Computed values

compound, method, Voigt-Reuss-Hill Poisson ratio ν_VRH, vL (polycrystal) [km s⁻¹], aggregate shear-wave velocity VS [km s⁻¹], Debye temperature ΘD from the average sound velocity [K], experimental value
α-elemental iron, PBEsol, 0.300, 6.469, 3.457, 519.8, "Poisson's ratio = 0.28 (α, bcc), longitudinal speed of sound = 5.95 km/s (polycrystal, 295 K), transverse speed of sound = 3230 m/s (from measured elastic properties), Debye temperature = 460 K (298 K, calorimetric, from heat capacity)"